HSE12 gives phosphorus substituting for nitrogen in LaRh2Si2N [#139] (1/5 substitution) a DOS near EF (about ±0.4 eV) of 0.245 states/eV per atom.

rVV10 gives Ga5Al3Se7S [#156] a bulk modulus of 32 GPa.

PBE0-1/3 predicts that chlorine substituting for nitrogen in w-BN (1/36 substitution) has a theoretical max. energy gap near EF of 5.101 eV, a theoretical gap between the highest occupied and lowest unoccupied levels of 1.494 eV, a net spin magnetic moment per cell of 1.999 Bohr magnetons and a maximum site-projected spin moment of 0.206 Bohr magnetons. Experimentally, undoped BN (hexagonal, P63/mmc) has a band gap of 5.9 eV.

r²SCAN predicts that the (11-20) surface of ilmenite ZnSnO3 (10.6-Å-thick slab) (remark: doubtful: the cell isn't fully relaxed) has a CBM depth below vacuum of 5.33 eV.

r²SCAN gives Si substituting for In in PtIn2 [Fm-3m] (1 in 16) a ΔE_sub of 0.57 eV.

LDA predicts that the (1 1 0) surface of MgAl2GeO6 [#15] (12.5-Å-thick slab) has an ionization potential of 6.73 eV.

CAM-B3LYP gives silicon substituting for aluminum (site 4 of 4) in Ga4Al4P7As [#160] (1/12 substitution) a theoretical max. energy gap near EF of 2.336 eV and a theoretical gap between the highest occupied and lowest unoccupied levels of 0.000 eV.

r2SCAN+SOC predicts that the (0 1 0) surface of Zr2Ti3Si4 [#14] (10.2-Å-thick slab) has an E_vac − EF of 3.21 eV.

r2SCAN+rVV10+SOC gives Cd3Zn6Se3AsTe5 [#8] (dopant pair: middle) (remark: doubtful: it includes the strain energy of another functional's geometry) a binding energy Eb of the defect pair (negative for attraction) of 0.030 eV.

HSE gives the (11-20) surface of Ir2Cu3Al3 [#156] (4.2-Å-thick slab) an E_vac − EF of 4.51 eV.

r²SCAN predicts that a neutral missing indium atom (6-fold site) in Ba3Mg2In7 [#12] (cell size N_atoms = 36) has a DOS near EF (about ±0.4 eV) of 0.447 states/eV per atom.

HLE16 predicts that a neutral missing manganese atom in CsMnF4 [#85] (cell size N_atoms = 24) (remark: doubtful: the moment doesn't fit the electron count, so bands are partly filled on this k-mesh) has a net spin magnetic moment per cell of 11.24 Bohr magnetons and a maximum site-projected spin moment of 4.063 Bohr magnetons.

AM05 gives the (100) surface of La2Sc2BiSb [I4mm] (6.8 Å film) an E_vac − EF of 2.51 eV.

MGGAC predicts that neutral interstitial strontium in Sr5Pd2Ag [#69] (cell size N_atoms = 32) has a DOS near EF (about ±0.4 eV) of 0.625 states/eV per atom.

r²SCAN predicts that Rb2WClI4Br [#107] (remark: doubtful: the cell and its end members may not have kept one structure) has a Rb2WClBr5–Rb2WClI5 mixing energy (I4mm endmembers as reference) of -7.533 meV per atom.

rMS-RPBEl predicts that the (11-20) surface of Pt2Al3 [#164] (6.3-Å-thick slab) (remark: doubtful: it includes the strain energy of another functional's geometry) has a surface energy of 1.54 J m⁻².

vdW-DF3-opt1 gives Pb substituting for Sn (site 2 of 3) in Sn3Ge3Se5Te [P3m1] (1 in 9) (remark: doubtful: it includes the strain energy of another functional's geometry) a ΔE_sub of -0.09 eV.

GGA-PBEsol gives ZnV2O6 [#38] a volume of 14.8 Å³/atom. In the lab, ZnV2O6 (C2) shows a volume of 11.07 Å³/atom (diffraction).

HSE gives a neutral Sc vacancy in MgScZn3 [P21/m] (40-atom cell) a DOS near EF (about ±0.4 eV) of 0.394 states/eV per atom.

GGA-PBEsol predicts that the (0 1 0) surface of TlHgCl3 [#62] (4.3-Å-thick slab) has a CBM depth below vacuum of 3.94 eV.

r²SCAN predicts that silver substituting for magnesium (next to 2 Al, 2 In and 8 Mg) in ordered Mg3In0.5Al0.5 [#123] (dopant: Ag, 4.17%) has a cell parameter a of 4.406 angstrom, a lattice parameter c of 8.739 angstrom, a mean dopant-site bond length (CN = 12) of 3.061 angstrom and a volume change per atom of -1.301 %.

MACE-MPA-0 (machine-learned potential) gives Ti substituting for Hf in Be17Hf2 [R-3m] (1 in 4) a ΔE_sub of 0.30 eV.

vdW-DF2 gives HfZr3In4N8 [#107] a DOS near EF (about ±0.4 eV) of 0.199 states/eV per atom.

PET-OMat-S (machine-learned potential) gives RbCdSbBr6 [#149] a formation energy per atom of -1.12 eV per atom.

r²SCAN predicts that the (10-10) surface of Mg2Ni3As [#194] (8.6-Å-thick slab) has an E_vac − EF of 4.03 eV.

HSE predicts that a neutral Ge vacancy (next to 5 Ge, 3 Nb and 2 Ta) in TaNbGe4 [C2/m] (48-atom cell) has a DOS near EF (about ±0.4 eV) of 0.306 states/eV per atom.

GGA-PBEsol predicts that the (001) surface of Y4CoAg [C2/c] (11.6 Å film) has a mean nearest-neighbour distance of 2.705 angstrom, a film thickness measured between the outermost atomic centers of 10.87 angstrom and a shortest nearest-neighbor distance of 2.508 angstrom.

r2SCAN+D3(BJ) gives selenium substituting for iodine (site 2 of 2) in beta-BiI (1/12 substitution) a cell parameter a of 14.62 angstrom, a lattice constant b of 4.354 angstrom, a lattice parameter c of 10.68 angstrom, a mean dopant-site bond length (CN = 2) of 2.738 angstrom and a volume change per atom of -2.389 %.

r2SCAN+D3(BJ) predicts that neutral interstitial tin in Zr2SnS6 [#164] (cell size N_atoms = 36) has a theoretical max. energy gap near EF of 0.655 eV and a theoretical gap between the highest occupied and lowest unoccupied levels of 0.000 eV.

r²SCAN gives antimony substituting for silicon in gittinsite (CaZrSi2O7) (1/6 substitution) a net spin magnetic moment per cell of 1 Bohr magnetons and a maximum site-projected spin moment of 0.236 Bohr magnetons.

HSE gives the (0001) surface of Ba3Sr3Ca [#176] (13.7-Å-thick slab) a DOS near EF (about ±0.2 eV) of 1.272 states/eV per atom.

GGA-PBEsol gives Mg3Zr2TaZn3Sn3 [#2] a longitudinal wave speed cL in a polycrystal of 4.792 km/s, a S-wave velocity of the polycrystalline material of 2.784 km/s and an elastic Debye temperature θD of 346.9 K.